Calculated properties

| crystal | symmetry | system | experiment | functional | remark | result |
|---|---|---|---|---|---|---|
| SnSeS | - | two-dimensional crystal, +0.75% biaxial strain in its plane | - | LDA | - | mean distance to the closest neighbouring atom 2.607 Å; thickness d from the bottommost to the topmost atom 3.195 Å; shortest Se–neighbor distance in the first coordination shell 2.677 Å; longest center-to-vertex distance in the Se coordination polyhedron 2.679 Å |
| B3NP2 | P3m1 | -0.75% uniaxial strain along [11-20] | - | PBE | - | lattice parameter a 3.017 Å; cell length c 15.03 Å; crystal density 3.053 g cm⁻³; mean distance to the closest neighbouring atom 1.775 Å; shortest P–neighbor distance in the first coordination shell 1.875 Å; longest center-to-vertex distance in the P coordination polyhedron 1.977 Å |
| MgZnO2 | P3m1 | +3.6% biaxial strain in the (0001) plane, other dimensions held | - | PBE | without LO-TO splitting | ω_max(Γ) 477 cm^-1 |
| zirconium titanate (ZrTiO4) | I-4m2 | +1.5% biaxial strain in the (001) plane | unstrained ZrTiO4 (alloy, Pbcn): band gap 3.65 eV (diffuse reflectance at room temperature) | HSE06 | - | calculated VBM–CBM gap 3.49 eV |
| HfSnSi2O8 | P2 | - | - | r²SCAN | - | atomic volume 10.9 A^3/atom |
| indium(III) bromide (InBr3) | P21/c | - | - | rev-vdW-DF2 | - | calculated lowest direct band-gap energy E_dir 2.233 eV |
| Cu7Ni | Fm-3m | - | - | PBEsol | - | Poisson's ratio (Voigt–Reuss–Hill average) 0.335; polycrystalline P-wave velocity 5.266 km/s; S-wave velocity of the polycrystalline material 2.623 km/s; elastic-constant Debye temperature TD 391.7 K |
| FeNi2 | Cmmm | - | - | EAM (force field) | - | ΔE vs. I4/mmm order -10.59 meV atom⁻¹ |
| WMoSe4 | P-6m2 | +4.5% biaxial strain in the (0001) plane, other dimensions held | - | PET-OMat-S+D3(BJ) (machine-learned potential) | - | wavenumber of the lowest-lying optical phonon at the Brillouin zone centre (negative if imaginary) 18.01 cm^-1 |
| YGe2SbTe5 | P3m1 | on the lattice of ScGe2SbTe5 | - | LDA | - | calculated VBM–CBM gap 0.30 eV |
| TaTi3Si4 | Pmmm | - | - | PET-OMAD-S (machine-learned potential) | - | bulk modulus B0 142 GPa |
| SnGe4SSe4 | C2/m | - | - | PET-OMAD-S (machine-learned potential) | - | formation energy from the elements -0.27 eV/atom |
| TaMo | Pm-3m | - | - | EAM (force field) | - | polycrystalline P-wave velocity 4.923 km/s; S-wave velocity of the polycrystalline material 2.511 km/s; elastic-constant Debye temperature TD 327.6 K |
| Ba2CoPd4Al4 | Cmce | - | - | PBE | - | atomic volume 20.3 A^3/atom |
| β-germanium nitride | P63/m | - | - | PBEsol | doubtful | hole effective mass (harmonic mean over directions) 6.217 m0 |
| RuFe2Ni | P4/mmm | - | - | PBEsol | without LO-TO splitting | ω_max(Γ) 245 cm^-1 |
| CdPtCl6 | R-3 | - | - | PBE | without LO-TO splitting | ω_max(Γ) 326 cm^-1 |
| Al2NP | R3m | - | - | PET-MAD-S 1.6 (machine-learned potential) | - | formation energy from the elements -0.81 eV/atom |
| Zr2NbN3 | P-3m1 | +1.2% biaxial strain in the (11-20) plane | - | PBE | - | DOS near EF (about ±0.2 eV) 0.380 states/eV per atom; strain-induced change in total energy 4.893 meV atom⁻¹; average in-plane stress (tensile positive) 5.793 GPa |
| Nb2WMo2 | R-3m | - | - | PBEsol | - | atomic volume 16.2 A^3/atom |
| Ti5Co11 | P4mm | - | - | PBEsol | - | net magnetic moment μ 0.41 μB/atom |
| Ge2STe | Cm | - | - | PBEsol | - | hole effective mass (harmonic mean over directions) 0.089 m0 |
| CrFeAl2Ge2 | P-4m2 | - | - | TPSS | - | net magnetic moment μ 0.48 μB/atom |
| Ca2ScTaO6 | Amm2 | - | - | MACE-MPA-0 (machine-learned potential) | without LO-TO splitting | ω_max(Γ) 807 cm^-1 |